| Crystal | Symmetry | Case | Theory | Remark | Result | experimental value |
|---|---|---|---|---|---|---|
| monoclinic Ge1 O7 Sc2 Si1 | #8 | (001) plane strained biaxially by -1.6% | DFT (PBEsol) | - | longest distance from Si to its first shell of neighbours 1.663 Å; strain normal to the (001) plane 1.649 % | - |
| rhombohedral silver(I) nitrate | #160 | - | rSCAN | - | volume 12.1 Å³ per atom | AgNO3 (Pbca): volume 12.97 Å³/atom (diffraction) |
| orthorhombic ordered Mg$_{0.25}$Cd$_{0.25}$Zn$_{0.5}$O | #38 | uniaxially strained by +2% along [100] | DFT (PBEsol) | - | energy relative to the unstrained cell 1.489 meV/atom; uniaxial stress, positive in tension 1.894 GPa | - |
| Ruddlesden-Popper Sr2TiO4 | I4/mmm | - | r2SCAN meta-GGA | - | volume 13.7 Å³ per atom | volume 13.58 Å³/atom (diffraction) |
| Co2InSb | P21 | at 4 GPa | DFT (PBE) | - | calculated band gap 0.00 eV | - |
| cubic Ag1 Au3 | #221 | in the CuAu$_3$ lattice | EAM (force field) | - | lowest optical phonon at the zone centre (negative if imaginary) 100.8 cm⁻¹ | - |
| ZrSnSe2S2 | - | sheet | DFT (PBE) | - | calculated band gap 0.00 eV | - |
| Ba2SrMn3O9 | P63/mmc | - | PBE+U | - | energy of formation -2.47 eV per atom | - |
| Ag2PdBr4 | P4/mmm | - | PET-OMat-S (machine-learned potential) | - | energy of formation -0.36 eV per atom | - |
| rhombohedral Ge1 S4 Sb2 | #160 | uniaxially strained by -0.5% along [0001] | r²SCAN+rVV10 | - | volume 23.2 Å³ per atom | - |
| orthorhombic O3 Se3 Te1 W1 | #35 | at 4 gigapascals | DFT-LDA | - | volume 21.2 Å³ per atom | - |
| Bi1 Ge1 Sb1 Te4 | - | sheet | DFT (PBE) | doubtful | ionization potential 4.57 eV | - |
| monoclinic scandium tantalate | #4 | uniaxially strained by +0.5% along [100] | LAK | - | calculated band gap 3.77 eV | - |
| tetragonal Ni2 Pd1 Si3 | #99 | - | MACE-MPA-0 (machine-learned potential) | without LO-TO splitting | top optical phonon 351 cm⁻¹ | - |
| monoclinic Cd1 Cu4 Mn1 Se8 Si2 | #6 | - | DFT (PBEsol) | - | hole mass (harmonic mean over directions) 0.243 m_e; largest spin moment on one atom 4.141 μB | - |
| hexagonal tungsten mononitride | #187 | uniaxially strained by +1.5% along [11$\bar{2}$0], zero transverse strain | DFT (PBE) | - | mean distance to the nearest neighbour 2.204 Å; shortest distance from W to its first shell of neighbours 2.204 Å; longest distance from W to its first shell of neighbours 2.215 Å | - |